| formula | symmetry | case | functional | result | experiment |
|---|---|---|---|---|---|
| rhombohedral V$_{3}$Ti$_{4}$N$_{8}$ | R-3m | double counting: following, bands: pbesol, kelvin: 600 | PBEsol+DMFT at 600 K | magnetic ions' share of the states at the poorer edge of the gap by DMFT, taken as 0 if there is no gap or a wide band sets it 0.00 % | - |
| 6H-barium ruthenium trioxide | P6$_{3}$/mmc | - | r2SCAN | volume 13 Å³/atom | BaRuO3 (R-3m): volume 13.78 Å³/atom (diffraction) |
| orthorhombic SnAuCu$_{2}$ | Pmmn | (201) face | PBEsol | work function 4.5 eV | - |
| Be4Ga2Ge3SiN10 | P21 | (10-1) surface | r2SCAN | surface energy 1.6 J/m2 | - |